Calculated properties

HSE06 run on Ga2InNSb2 in Cm finished: calculated E_g = 0.00 eV
PBEsol run on Zn6SSe2Te3 in P3m1 finished: hole effective mass (harmonic mean over directions) = 0.241 m_e, G_VRH = 25.62 GPa, Hill-averaged Young's modulus = 66.89 GPa, C11 = 92.49 GPa, C12 = 41.86 GPa
PBEsol run on YSi₂TaO₈ in I4̄m2 finished: directionally averaged long-wavelength refractive index = 2.045, optical birefringence (extraordinary minus ordinary) = 0.083
LDA run on FeCu4S4 in I-42m, +1% uniaxial strain along [001] finished: total magnetic moment per atom = 0.44 μB per atom
r2SCAN run on CsIF₆ (cesium hexafluoroiodate(V)) in R3̄, (101̄0) plane strained biaxially by +1% finished: volume = 19.2 Å3/atom
PBEsol run on Zr₂Te₃SeCl₄ in Cm, [100], [010] shear strain component = +1.5% (remark: doubtful: it relaxed to a cell whose proportions differ from the given one's by over 8%; without LO-TO splitting) finished: highest phonon wavenumber at q = 0 (without LO–TO splitting) = 279 cm^-1
PBEsol run on MgZn₂CdS₂Se₂ in Pm finished: volume = 22.9 Å3/atom
HSE06+BSE run on rhombohedral BiAlO₃ in R3c finished: n(589 nm) with excitonic effects = 2.550
HISS run on Ti-Ni compound TiNi₄ in I4/m finished: DOS within ~0.2 eV of E_F = 0.719 states/eV per atom
HSE06 run on Au-In compound AuIn in P4/nmm finished: calculated E_g = 0.00 eV [experiment: AuIn (phase not stated): band gap = 0 eV (a metal, no gap)]
PBEsol run on BiGeTe2 in R-3m (remark: without LO-TO splitting) finished: highest phonon wavenumber at q = 0 (without LO–TO splitting) = 148 cm^-1
r²SCAN+D3(BJ) run on 2H-tantalum disulfide in P6₃/mmc, (0001) plane strained biaxially by -3% finished: volume = 18.2 Å3/atom [experiment: unstrained TaS2 (P63/mmc): volume = 19.18 Å³/atom (diffraction)]